Calculated properties

With PET-OMAD-S (machine-learned potential), we obtain for monoclinic BaBi2CaMg4Sb2 [#8] a bulk modulus B of 36 GPa.
Calculations on orthorhombic Cd2MgS5Zn2 [#44] (+0.5% biaxial strain in the (001) plane) with PET-OMat-S (machine-learned potential) yield a minimum optical phonon frequency ω_min at the Γ point (imaginary modes negative) of 44.82 cm^-1.
With r2SCAN+SOC, we obtain for trigonal BiIn4 [#164] (+1.6% uniaxial strain along [1-100]) a volume per atom of 28.1 Å³/atom.
Calculations on orthorhombic Na2O4PTl [#44] with PBEsol yield a volume per atom of 14.8 Å³/atom.
Calculations on trigonal IO6RhSr [#149] with HSE06 yield a calculated minimum vertical band gap of 3.613 eV.
Calculations on trigonal HgPb2STe2 [#164] with LDA (VWN) yield a density of states within about 0.2 eV of the Fermi energy of 0.184 states/eV per atom.
Experiment gives unstrained Bi2Se3 (R-3m) a volume of 28.38 Å³/atom (diffraction). Calculations on rhombohedral dibismuth triselenide (-1.2% uniaxial strain along [11-20]) with HSE06+D3(BJ) yield a volume per atom of 27.1 Å³/atom.
With OFR2, we obtain for cubic Nb3Zr [#225] a density of states within about 0.2 eV of the Fermi energy of 1.670 states/eV per atom and a Fermi velocity averaged over the Fermi surface of 4.444 10⁵ m/s.
Calculations on tetragonal InN7Sc6 [#139] with N12 yield a ΔE_f of -1.43 eV atom⁻¹.
Calculations on Ca3AsIBr2 [P4/mmm] with PBEsol yield a volume per atom of 30.2 Å³/atom.
Calculations on rhombohedral potassium metaniobate [#160] (+4.5% shear strain between [11-20] and [1-100]) with r2SCAN+D3(BJ)-ATM yield a strain-induced change in total energy of 6.185 meV per atom and a shear stress τ of 3.421 GPa.
Calculations on cubic CoHfRuSc [#216] with PBEsol yield a bulk resistivity at room temperature of 7.1 μΩ-cm.
Calculations on tetragonal CsLiMnTe2 [#119] (+1.6% biaxial strain in the (001) plane) with PBEsol+DMFT (remark: not the ground state) yield a highest long-lived on-site d-electron moment in the paramagnetic (PM) phase of 4.820 μB and a maximum short-time (τ = 0) d-shell moment of 4.839 μB.
When unstrained Ni3Si (Pm-3m) is measured, the band gap is 0 eV (metallic, no gap). With HSE03, we obtain for Ni3Si [Pm-3m] (+1% uniaxial strain along [110]) a calculated band gap of 0.00 eV.
Calculations on trigonal AuCu2Sn2 [#156] (at 3 GPa) with PBEsol (remark: without LO-TO splitting) yield a highest phonon wavenumber at q = 0 (without LO–TO splitting) of 203 cm^-1.
In experiments on BaSi2 (Pnma), the smallest direct gap is 1.39 eV (film, 500 nm, 295 K, direct absorption edge from photocurrent spectrum). Calculations on orthorhombic barium silicide (-0.8% biaxial strain in the (010) plane) with SG4 yield a calculated minimum vertical band gap of 0.667 eV.